DFT results

According to DFT (PBEsol), AcAgSeO6 (P312) (using the AcAgTeO6 cell parameters) has a DOS within ~0.2 eV of E_F of 0.909 states/eV per atom.
According to MS1, B2 MnPd (Pm-3m) (-2% equibiaxial strain in (111)) (remark: not the ground state) has a DOS within ~0.2 eV of E_F of 0.518 states/eV per atom, a spin polarization near E_F of -41.86 %, a largest local spin magnetic moment μ_spin of 4.099 μ_B, a strain energy per atom of 11.26 meV atom⁻¹ and an average of the two in-plane principal stresses (tension taken as positive) of -6.502 GPa. When unstrained MnPd (CuAuI type, P4/mmm) is measured, the ordered moment is 4.4 μB (for Mn, 298 K, neutron diffraction).
According to SG4, Nb7Sn (I4/mmm) has a DOS within ~0.2 eV of E_F of 1.208 states/eV per atom.
At the HSEsol level, Y3Os2Au (P4/mmm) shows a DOS within ~0.2 eV of E_F of 0.300 states/eV per atom.
At the BEEF-vdW level, CeBiTe (P4/nmm) shows a DOS within ~0.2 eV of E_F of 2.153 states/eV per atom, a spin polarization near E_F of 87.31 % and a largest local spin magnetic moment μ_spin of 0.844 μ_B.
At the OFR2 level, Pd6Cu2B (Fm-3m) (+1% equibiaxial strain in (001)) shows a DOS within ~0.2 eV of E_F of 0.579 states/eV per atom.
At the HSE06 hybrid DFT level, Re4FeAl5 (P4/mmm) shows a DOS within ~0.2 eV of E_F of 0.670 states/eV per atom.
According to BEEF-vdW, UPdIn (P-62m) has a DOS within ~0.2 eV of E_F of 1.678 states/eV per atom, a spin polarization near E_F of 62.47 % and a largest local spin magnetic moment μ_spin of 2.391 μ_B. In experiments on it, the ordered moment is 1.5 μB (for U).
At the r2SCAN+rVV10 level, ordered GeSSe0.5Te0.5 (Cm) (using the Sn2S2SeTe cell parameters) shows a DOS within ~0.2 eV of E_F of 0.161 states/eV per atom.
According to r2SCAN meta-GGA, Co4NiCu3 (R-3m) (+1% equibiaxial strain in (10-10)) has a DOS within ~0.2 eV of E_F of 0.793 states/eV per atom, a spin polarization near E_F of -63.71 % and a largest local spin magnetic moment μ_spin of 1.934 μ_B.
At the rSCAN level, AuBi (P4/mmm) shows a DOS within ~0.2 eV of E_F of 0.414 states/eV per atom and an average Fermi velocity of 11.31 10⁵ m/s.
According to DFT-LDA, YSc2InC (P4/mmm) has a DOS within ~0.2 eV of E_F of 0.236 states/eV per atom.
At the MS0 level, Sc2InS (R-3m) ([1-100] axis strained uniaxially by +3%) shows a DOS within ~0.2 eV of E_F of 0.465 states/eV per atom and an average Fermi velocity of 4.143 10⁵ m/s.
According to r2SCAN+rVV10, PdO2F5 (P1) has a DOS within ~0.2 eV of E_F of 0.673 states/eV per atom.
According to DFT (PBEsol), MnCoCdSi (P4mm) (+3.6% biaxial strain in the (100) plane, other dimensions held) has a DOS within ~0.2 eV of E_F of 0.454 states/eV per atom, an average Fermi velocity of 3.744 10⁵ m/s, a spin polarization near E_F of -10.41 %, a largest local spin magnetic moment μ_spin of 2.643 μ_B, a strain energy per atom of 31.88 meV atom⁻¹ and an average of the two in-plane principal stresses (tension taken as positive) of 9.923 GPa.
At the rMS-RPBEl level, HfPdMnGa (F-43m) shows a DOS within ~0.2 eV of E_F of 0.152 states/eV per atom and an average Fermi velocity of 2.739 10⁵ m/s.
At the AM05 level, MnRuNi2Al4 (P4/mmm) shows a DOS within ~0.2 eV of E_F of 0.552 states/eV per atom, a spin polarization near E_F of -35.28 % and a largest local spin magnetic moment μ_spin of 2.193 μ_B.
At the HSE06 hybrid DFT level, Ti6Y2N (P-3m1) (under 4.5 GPa) shows a DOS within ~0.2 eV of E_F of 0.585 states/eV per atom.
At the r2SCAN+rVV10 level, Sc4AgNi2Cd (R-3m) shows a DOS within ~0.2 eV of E_F of 0.676 states/eV per atom.
At the DFT (PBEsol) level, Cd3ZnSe4 (C2/m) shows a DOS within ~0.2 eV of E_F of 0.138 states/eV per atom.
According to LDA (VWN), ScPdGa (P63/mmc) has a DOS within ~0.2 eV of E_F of 0.463 states/eV per atom.
According to DFT-LDA, CoIrPt2Cu2 (C2/m) has a DOS within ~0.2 eV of E_F of 1.101 states/eV per atom, a spin polarization near E_F of -43.07 % and a largest local spin magnetic moment μ_spin of 1.780 μ_B.
At the DFT (PBEsol) level, Mn3Ni7 (C2/m) (remark: not the ground state) shows a DOS within ~0.2 eV of E_F of 1.186 states/eV per atom, a spin polarization near E_F of 19.92 % and a largest local spin magnetic moment μ_spin of 3.103 μ_B.
According to HSE06 hybrid DFT, V2Pd3Au3 (Fmmm) has a DOS within ~0.2 eV of E_F of 0.178 states/eV per atom, a spin polarization near E_F of 46.51 % and a largest local spin magnetic moment μ_spin of 2.500 μ_B.